rock-salt RbI (space group Fm3̄m, cubic) was studied in revPBE, where its highest vibrational frequency at Γ including longitudinal-transverse optical splitting equals 86.9 cm^-1 and its longitudinal-optical (LO) phonon frequency at the Brillouin zone center equals 86.9 cm^-1. Experiment gives RbI (Fm-3m) a zone-centre LO phonon of 103 cm⁻¹ (infrared reflectivity oscillator fit).

Within vdW-DF-cx, huntite-type GdFe₃(BO₃)₄ is found to have a G (polycrystalline average) of 46.1 GPa, an effective isotropic Young modulus Y of 127 GPa, a ν_iso of 0.374, a c11 of 300 GPa, a c12 of 183 GPa and a c13 of 104 GPa.

tetragonal Pb₄Ga₄GeS₁₂ (space group P4̄2₁c, tetragonal) was studied in OFR2, where its a equals 12.700 angstrom and its unit cell dimension c equals 6.095 angstrom. Experiment gives it a = 12.673, c = 6.128 Å (293 K, diffraction).

Within PBEsol, β-CdP₂ is found to have a static k value of 11.7.

Within revPBE, CeIn3 (space group Pm-3m) (remark: in its own antiferromagnetic order) is found to have a magnetic moment per atom of 0.00 μ_B/atom.

Cs₂AgBiBr₆ double perovskite was studied in BEEF-vdW, where its calculated bandgap equals 1.55 eV. In experiments on it, the band gap is 2.19 eV (double perovskite).

CuHg(SeO3)2 (space group P21/c) was studied in rVV10, where its formation energy from the elements equals -0.74 eV per atom.

galenobismutite (PbBi₂S₄) was studied in revTPSS, where its incompressibility equals 53 GPa. When it is measured, the bulk modulus is 43.9 GPa (galenobismutite, single crystal, single-crystal X-ray diffraction).